DFT results

In experiments on unstrained Mn3B4 (orthorhombic, Immm), the ordered moment is 0.44 μB (for Mn, 4.2 K, Mn II site). Within DFT (PBEsol), Mn3B4 (space group Immm, No. 71) ((100) biaxial strain, ε = -1.6%) is found to have a density of states N(E) averaged over approximately E_F ± 0.2 eV of 0.618 states/eV per atom, a spin polarisation near the Fermi level of 11.80 %, a maximum local spin moment of 1.530 Bohr magnetons, a strain energy E_s of 7.355 meV/atom and a direction-averaged in-plane stress σ_ip (positive for tension) of -8.961 GPa. Experiment gives LaOF (R-3m) a volume of 15.96 Å³/atom (diffraction). rhombohedral LaOF (space group R-3m) was studied in vdW-DF3-opt2, where its mean atomic volume equals 15.9 Å3/atom. Within PET-MAD-S 1.6 (machine-learned potential), HfPd2Cu (space group P4/mmm, No. 123) (remark: without LO-TO splitting) is found to have a maximum zone-center phonon frequency (no LO-TO splitting) of 197 cm-1. As measured, Co (cubic close-packed (fcc), nanocrystalline, Fm-3m) has an ordered moment of 1.8 μB (film, 21.6 nm, for Co, 300 K, SQUID magnetometry). Within DFT (PBEsol), face-centered cubic cobalt is found to have a density of states N(E) averaged over approximately E_F ± 0.2 eV of 1.133 states/eV per atom, an avg. Fermi velocity v_F of 3.771 10⁵ m/s, a spin polarisation near the Fermi level of -73.47 %, a maximum local spin moment of 1.664 Bohr magnetons and an energy difference ΔE with respect to the Pm-3n phase of -91.43 meV/atom.